Relaxed structures from a DFT study of interstitial Ta in CeO2 (Fm-3m)

They can include metastable forms and reference structures, such as a clean host or a free molecule. Learned potentials proposed many of the starting structures, and made any amorphous part.

A periodic cell (Ce20O40Ta, charge +5), relaxed in r2SCAN:
61
Lattice="-2.7188 5.4377 8.1565 8.1565 5.4377 2.7188 -8.1565 5.4377 -2.7188" pbc="T T T"
O -6.743 6.747 -1.348
Ce -2.722 2.689 -0.019
Ce -5.397 5.424 -0.035
Ce -0.046 5.424 -0.005
Ce -2.723 8.184 -0.018
O -4.067 4.083 1.292
O 1.345 4.057 1.297
O 1.299 6.748 1.309
O -4.117 6.781 1.335
O -1.411 6.79 1.325
O -1.321 9.52 1.316
O -1.368 4.094 1.375
O 4.034 4.082 1.364
O 4.045 6.785 1.428
O -3.995 9.527 1.37
O 1.368 9.494 1.382
O -7.014 7.045 1.588
Ce 0.014 2.686 2.393
Ce -2.738 5.451 2.656
Ta -8.163 8.155 2.698
Ce -5.135 8.188 2.717
Ce -0.056 8.155 2.65
Ce -2.659 10.926 2.716
Ce 2.7 5.385 2.763
O -7.049 9.265 3.844
O -1.385 6.729 4.031
O -4.039 6.817 4.048
O 6.824 6.784 3.972
O 1.356 6.89 4.04
O -9.551 9.537 4.035
O 1.384 9.583 4.036
O -1.338 12.213 4.028
O 1.388 4.101 4.082
O 4.099 6.792 4.101
O -1.381 9.423 4.06
O -4.112 9.564 4.116
O -4.124 12.255 4.071
O -1.116 3.831 4.272
Ce -0.003 5.75 5.418
Ce 2.765 8.156 5.365
Ce -0.002 10.561 5.419
Ce -3.028 13.626 5.402
Ce -2.771 8.156 5.471
Ce -5.425 10.887 5.462
O -1.149 12.481 6.53
O -4.105 6.792 6.737
O -6.795 9.532 6.742
O 4.106 9.564 6.721
O 1.381 6.727 6.806
O -1.362 6.889 6.796
O 1.375 9.421 6.777
O -4.096 9.52 6.826
O -1.39 9.583 6.802
O -6.752 12.228 6.792
O -4.046 12.218 6.784
O 1.333 12.209 6.81
Ce 2.652 10.927 8.122
Ce 0.05 8.155 8.186
Ce -0.02 13.561 8.442
O 3.987 9.526 9.466
Ce 5.451 10.822 10.793

A periodic cell (Ce20O40Ta, charge +4, atomic moments summing to 0.9 μB), relaxed in r2SCAN:
61
Lattice="-2.7188 5.4377 8.1565 8.1565 5.4377 2.7188 -8.1565 5.4377 -2.7188" pbc="T T T"
O -6.741 6.746 -1.342
Ce -2.718 2.692 -0.004
Ce -5.399 5.423 -0.015
Ce -0.034 5.431 0.007
Ce -2.722 8.171 0.004
O -4.062 4.072 1.319
O 1.364 4.066 1.32
O 1.307 6.75 1.334
O -4.104 6.766 1.348
O -1.395 6.793 1.349
O -1.331 9.517 1.338
O -1.368 4.096 1.368
O 4.046 4.076 1.384
O 4.06 6.773 1.442
O -4.017 9.523 1.379
O 1.36 9.501 1.38
O -7.012 7.008 1.601
Ce 0.011 2.689 2.436
Ce -2.72 5.438 2.688
Ta -8.186 8.206 2.686
Ce -5.183 8.16 2.743
Ce -0.041 8.165 2.661
Ce -2.672 10.917 2.733
Ce 2.703 5.387 2.772
O -7.021 9.298 3.88
O 6.815 6.771 3.997
O -9.515 9.516 4.017
O 1.339 4.079 4.115
O -4.022 6.801 4.077
O -1.369 6.771 4.052
O 4.101 6.786 4.112
O 1.37 6.88 4.056
O -1.371 9.458 4.072
O -4.1 9.553 4.133
O 1.389 9.57 4.053
O -4.125 12.233 4.073
O -1.343 12.264 4.064
O -1.159 3.903 4.248
Ce 0.002 5.766 5.434
Ce 2.773 8.161 5.389
Ce 0.01 10.59 5.443
Ce -2.998 13.606 5.418
Ce -2.767 8.166 5.477
Ce -5.43 10.873 5.468
O -1.135 12.445 6.563
O 4.093 9.555 6.736
O -4.093 6.791 6.763
O 1.378 6.75 6.821
O -1.364 6.879 6.814
O 1.374 9.432 6.798
O -6.785 9.53 6.773
O -4.089 9.513 6.829
O -1.383 9.57 6.817
O -6.761 12.227 6.807
O -4.059 12.203 6.808
O 1.366 12.212 6.834
Ce 2.675 10.915 8.144
Ce -2.704 16.261 8.096
Ce 0.048 8.159 8.206
Ce -0.004 13.556 8.413
O 4.006 9.526 9.503
